First-principles data

compound & space group & system & method & average volume per atom [Å^3/atom] & experimental value \\
\hline
N & P21 & under 4 GPa & optB88-vdW & 14.3 & - \\
GaAl3P3As & Pm & - & CHGNet 0.3.0 (machine-learned potential) & 21.5 & - \\
MgBe2Zn2S5 & R3m & R3m order with 30% unlike pairs & DFT-HSE06 & 18.1 & - \\
NpSn3 & P4/mmm & +1.5% biaxial strain in the (100) plane & MACE-MPA-0 (machine-learned potential) & 26.0 & unstrained NpSn3 (Pm-3m): volume 24.77 Å³/atom (diffraction) \\
In2Te3 & Cmc21 & +1% isotropic strain within the (001) plane & PET-MAD-S 1.6+D3(BJ) (machine-learned potential) & 34.1 & unstrained In2Te3 (F-43m): volume 35.18 Å³/atom (diffraction) \\
BaMoSe3 & P63/mmc & at 1 GPa & DFT-PBEsol & 24.3 & - \\
In & R-3m & - & SOGGA & 25.1 & In (I4/mmm): volume 26.02 Å³/atom (diffraction) \\
NbZn2 & I4/mmm & - & DFT-PBEsol & 14.9 & NbZn2 (P63/mmc): volume 15.02 Å³/atom (diffraction) \\
EuCu2Si2 & I4/mmm & under 4 GPa & DFT-PBEsol & 15.4 & - \\
TaMoIr2Co4 & Cmmm & -1.5% uniaxial strain along [001] & PET-OMat-S (machine-learned potential) & 12.9 & - \\
Tl2RuCl2Br4 & C2/m & - & SevenNet-l3i5 (machine-learned potential) & 30.8 & - \\
Na2HCl & P4/mmm & - & PET-OMAD-S (machine-learned potential) & 19.4 & - \\
TlAlPo2 & I4/mcm & +1.5% biaxial strain in the (001) plane & PET-MAD-S 1.6 (machine-learned potential) & 35.5 & - \\
Cs5AuO2Se & P4/mmm & - & SCAN+rVV10 & 36.7 & - \\
PbWO4 & I41/amd & - & DFT-r2SCAN & 17.4 & PbWO4 (I41/a): volume 14.91 Å³/atom (diffraction) \\
CsNa2VSe4 & I-42m & - & DFT-r2SCAN & 31.9 & - \\
cubic CsMnCl3 & - & - & DFT (LDA) & 23.6 & CsMnCl3 (R3m): volume 28.11 Å³/atom (diffraction) \\
La3Ni2S6 & I4/mmm & - & HSEsol & 21.3 & - \\
BaVAs2O8 & C2/m & under 15 GPa & DFT-r2SCAN & 11.9 & BaVAs2O8 (P21/c) at ambient pressure: volume 13.99 Å³/atom (diffraction) \\
WCoNiCu & Pmmm & - & DFT-HSE06 & 11.9 & - \\
TiNiPt2AlGa & Pmm2 & Pmm2 order with 0% unlike pairs & DFT-r2SCAN & 14.2 & - \\
CuCoSnSe4 & Imma & - & r2SCAN+rVV10 & 20.6 & - \\
C24H16S2 & P21/c & under 1 GPa & r2SCAN+D3(BJ)-ATM & 9.1 & C24H16S2 (P21/c) at ambient pressure: volume 10.14 Å³/atom (293 K, diffraction) \\
Fe10Ga5Si & Immm & - & DFT-PBEsol & 11.7 & - \\
SrPtAl & P213 & - & DFT-r2SCAN & 25.2 & - \\
Hg2RhAl3 & R-3m & under 10 GPa & SCAN+rVV10 & 15.8 & - \\
Zr2TiCrN4 & Imma & - & DFT-PBEsol & 10.3 & - \\
Pb3Zn3S2Se4 & Cm & - & DFT-r2SCAN & 28.6 & - \\
rock-salt TaC & - & +0.8% isotropic strain within the (001) plane & rVV10 & 11.5 & unstrained TaC (Fm-3m): volume 11.04 Å³/atom (diffraction) \\
Ag5Sn & Amm2 & - & DFT-r2SCAN & 18.5 & - \\
PbCdSTe & R3m & - & DFT-HSE06 & 27.1 & - \\
In2AlPAs2 & P3m1 & - & DFT-r2SCAN & 25.6 & - \\